Simulation summary

With r²SCAN, we obtain for InSbO4 in Cmcm (on the lattice of InAsO4) (remark: doubtful: two programs disagree under PBEsol) a calculated energy band gap of 1.53 eV.

With r²SCAN, we obtain for tetragonal InCu₃Sb₂ in I4/mmm, tetragonal a calculated energy band gap of 0.00 eV.

With DD-RSH-CAM, we obtain for trigonal InSbSSe₂ in P3m1, trigonal (under +4.5% shear between [112̄0] and [11̄00]) a calculated energy band gap of 0.84 eV.

With HSE06, we obtain for tetragonal hafnium oxide (uniaxial strain ε = +2% along [110]) a calculated energy band gap of 6.16 eV. In the lab, unstrained HfO2 (phase not stated) shows a band gap of 5.8 eV (approximate value).

Calculations on CaTaVO6 in Cm with GW (G0W0 from r2SCAN) yield a calculated energy band gap of 4.41 eV.

Calculations on Te2Se in R3m with HSEsol yield a calculated energy band gap of 0.71 eV.

With HSE06, we obtain for rhombohedral SnInRhBa in R3m, rhombohedral a calculated energy band gap of 0.00 eV.

Calculations on BaSrLa2Au8 in Immm with WC yield a calculated energy band gap of 0.00 eV.

Calculations on tetragonal InSc₂YN₄ in P4̄2m, tetragonal with mTASK yield a calculated energy band gap of 2.88 eV.

With r2SCANh, we obtain for Mg2PAs3 in Cmc21 a calculated energy band gap of 1.38 eV.

With DSH, we obtain for tetragonal Lu₂Ba₃O₆ in I4/mmm, tetragonal (using the Ba₃In₂O₆ cell parameters) a calculated energy band gap of 5.40 eV.

With HSE06, we obtain for tetragonal ordered In₀.₇₅Ga₀.₂₅As in I4̄2m, tetragonal (using the In₃GaSb₄ cell parameters) a calculated energy band gap of 0.00 eV. Measurements on unstrained In0.75Ga0.25As (alloy, F-43m) find a band gap of 0.57 eV (13 K, photoluminescence).

Calculations on rhombohedral BiAg₃K₃P in R3m, rhombohedral with r²SCAN yield a calculated energy band gap of 1.42 eV.

With PBEsol, we obtain for LaBiO3 in R-3 a calculated energy band gap of 2.70 eV.

Calculations on tetragonal W₃NbTa₂ in P4/mmm, tetragonal with HSE06 yield a calculated energy band gap of 0.00 eV.

Calculations on zinc-blende indium nitride with r2SCANh yield a calculated energy band gap of 0.51 eV. As measured, InN (F-43m) has a band gap of 0.61 eV (zincblende, direct).